DFT results

formula	space group	system	method	remark	result	lab value
TaCoMo	P-4m2	2 + 2 superlattice	MS-B86bl	doubtful: it includes the strain energy of another functional's geometry	ΔHf 0.03 eV/atom	-
BaSiGe	P2/m	1 + 1 superlattice	SevenNet-l3i5 (machine-learned potential)	-	G_VRH 13.33 GPa; E_Hill 36.10 GPa; ν (Hill average) 0.354; longitudinal sound speed in the polycrystalline material 3.508 km s⁻¹; polycrystalline shear wave velocity 1.669 km s⁻¹; Debye temperature from elastic constants 185.1 K	-
monoclinic Pd2NiPtSi2	P2_1/m	4 + 4 superlattice	DFT (r2SCAN)	-	volume 13.8 Å3/atom	-
hexagonal Cu4Sn2BiSb	P-6m2	1 + 1 superlattice	vdW-DF-cx	-	calculated band gap 0.00 eV	-
rhombohedral Nb2Ta2Co6AgIr	R3m	1 + 1 superlattice	DFT (PBEsol)	-	ΔHf -0.10 eV/atom	-
cubic ScAlO3	Pm-3m	-	DFT (r2SCAN)	-	volume 9.4 Å3/atom	ScAlO3 (Pnma): volume 9.30 Å³/atom (diffraction)
CaCoRuSiGe	P4mm	2 + 2 superlattice	DFT (r2SCAN)	-	ΔHf -0.55 eV/atom	-
Dy2VAsO8	I-4m2	1 + 1 superlattice	DFT (PBEsol)	-	volume 13.2 Å3/atom	-
monoclinic TaAs2	C2/m	-	DFT (r2SCAN)	-	volume 18.1 Å3/atom	-
tetragonal RhIn2	P4/mmm	-	DFT (PBEsol)	-	average DOS within approximately ±0.4 eV of the Fermi level 0.487 states/eV per atom	-
Ni2Cu	P-3m1	-	OFR2	-	net magnetic moment μ 0.32 μB per atom	-
orthorhombic GeSeS	Pmmn	4 + 4 superlattice	HSE06+D3(BJ)	-	median of the optical transition energies 6.404 eV	-
trigonal Ti4ZnGaN2	P-3m1	2 + 2 superlattice	PET-OMAD-S (machine-learned potential)	-	ΔHf -1.27 eV/atom	-
Ba2Au2GaSn	Pmc21	1 + 1 superlattice	DFT (PBEsol)	-	ΔHf -0.66 eV/atom	-
anti-CdI2-type Ta2C	-	-	r²SCAN+SOC	-	volume 13.8 Å3/atom	volume 13.77 Å³/atom (293 K, diffraction)
tetragonal W2CoNi	I4/mmm	-	DFT (r2SCAN)	-	average DOS within approximately ±0.4 eV of the Fermi level 0.631 states/eV per atom; spin polarization around the Fermi energy 25.50 %; largest on-site spin moment 1.277 μB	-
tetragonal Mo2IrCo	P4/mmm	-	DFT (r2SCAN)	-	ΔHf -0.08 eV/atom	-
tetragonal HfPtCo2Ni2	P-4m2	4 + 4 superlattice	DFT (PBEsol)	-	net magnetic moment μ 0.49 μB per atom	-
monoclinic NaCdInS3	Cm	-	LAK	doubtful: it includes the strain energy of another functional's geometry	ΔHf -1.08 eV/atom	-
tetragonal CaPd2GeSi	P4/nmm	-	hybrid DFT (HSE06)	-	ΔHf -0.80 eV/atom	-
SnGeTe2	-	atomically thin sheet, two layers, turned 180°, Sn over Ge	rSCAN	-	calculated band gap 0.00 eV	-
trigonal Mo3MnInSnC2	P3m1	2 + 2 superlattice	PET-OMat-S (machine-learned potential)	-	ΔHf -0.02 eV/atom	-
orthorhombic MnFeCo	Cmmm	1 + 1 superlattice	SCAN	-	net magnetic moment μ 1.88 μB per atom	-
tetragonal ScCo2Al2	I4/mmm	-	PET-OMat-S (machine-learned potential)	-	compression modulus 112 GPa	-